Calculated properties

compound; space group; case; method; result; experimental value
tetragonal IrSe₂ (iridium(IV) selenide); No. 136; -; HSE; electronic density of states near the Fermi level (within about 0.2 eV) 0.905 states/eV per atom; -
RuO4; C2/c; -; HSE06+D3(BJ); computed band gap 3.50 eV; -
cubic Au₆BBi₂; No. 225; -; HSE12s; computed band gap 0.00 eV; -
orthorhombic C₂Cl₄N₃P; No. 63; at 4 GPa; rVV10; computed minimum direct band gap 3.244 eV; -
tetragonal PdNiHf₈; No. 123; -; r²SCAN; "unit-cell parameter a 3.175 Å; length of lattice vector c 19.89 Å; volumetric mass density 13.19 g/cc; average nearest-neighbor distance ⟨dNN⟩ 2.923 Å; smallest first-neighbour distance of hafnium 2.755 Å; distance from hafnium to the furthest atom in its first coordination sphere 3.586 Å"; -
cubic NiYSb; No. 216; -; GGA-PBEsol; mean atomic volume 20.6 Å³/atom; volume 20.96 Å³/atom (diffraction)
tetragonal MgPb₃S₄; No. 123; (001)-plane biaxial strain: +3%, cell clamped out of plane; SCAN; electron effective mass 0.18 m0; -
RhCu2Al4; Cmmm; -1% biaxial strain in the (001) plane; r²SCAN; "unit-cell parameter a 6.017 Å; b-axis length 8.012 Å; length of lattice vector c 4.085 Å; volumetric mass density 5.699 g/cc; average nearest-neighbor distance ⟨dNN⟩ 2.504 Å; smallest first-neighbour distance of copper 2.503 Å"; -